Q: What does HSE06 give for Al2CS in I-42d?
A: The cell volume per atom is 15.2 Å³/atom.

Task: estimate the r2SCAN result for CdAl4As4S in R3m.
Answer: cell volume per atom 23.2 Å³/atom

Q: What does r²SCANh give for B2Ba2O12Ta2Ti in R-3?
A: The cell volume per atom is 13.4 Å³/atom.

Q: What does r²SCAN+rVV10 give for SnCl3 in R-3c?
A: The cell volume per atom is 27.1 Å³/atom.

Measurements on MoO3 (Pnma) find a volume of 12.69 Å³/atom (diffraction).
Task: estimate the rev-vdW-DF2 result for MoO3-II in P21/m.
Answer: cell volume per atom 12.9 Å³/atom

Q: What does optB86b-vdW give for NaThSb2 in Pbcm?
A: The cell volume per atom is 28.3 Å³/atom.

Task: estimate the r²SCANh result for PrFeO4 in P21/c.
Answer: cell volume per atom 11.6 Å³/atom

Task: estimate the r2SCAN result for Ba4Bi2ScTaO12 in P2/m.
Answer: cell volume per atom 15.3 Å³/atom

In experiments on AsBO4 (I-4), the volume is 11.26 Å³/atom (diffraction).
Task: estimate the r2SCAN result for cristobalite-type AsBO4.
Answer: cell volume per atom 11.4 Å³/atom

Q: What does r²SCAN+rVV10 give for BaAg9 in Cmmm?
A: The cell volume per atom is 20.2 Å³/atom.

Experiment gives ISbTe (C2/m) a volume of 34.63 Å³/atom (diffraction).
Q: What does optB86b-vdW give for ISbTe in Pnma?
A: The cell volume per atom is 35.2 Å³/atom.

Measurements on HgPd (P4/mmm) find a volume of 16.95 Å³/atom (diffraction).
Task: estimate the r2SCAN result for potarite (HgPd).
Answer: cell volume per atom 17.5 Å³/atom

Task: estimate the r2SCAN result for ErSe2Y in P4/mmm.
Answer: cell volume per atom 23.3 Å³/atom

Q: What does r2SCAN give for As2Ge5HgSi2 in I-4m2?
A: The cell volume per atom is 23.1 Å³/atom.

Task: estimate the r²SCANh result for NaCu3Co4O12 in Im-3.
Answer: cell volume per atom 8.6 Å³/atom

Task: estimate the r2SCAN result for TaVC in P3m1.
Answer: cell volume per atom 12.4 Å³/atom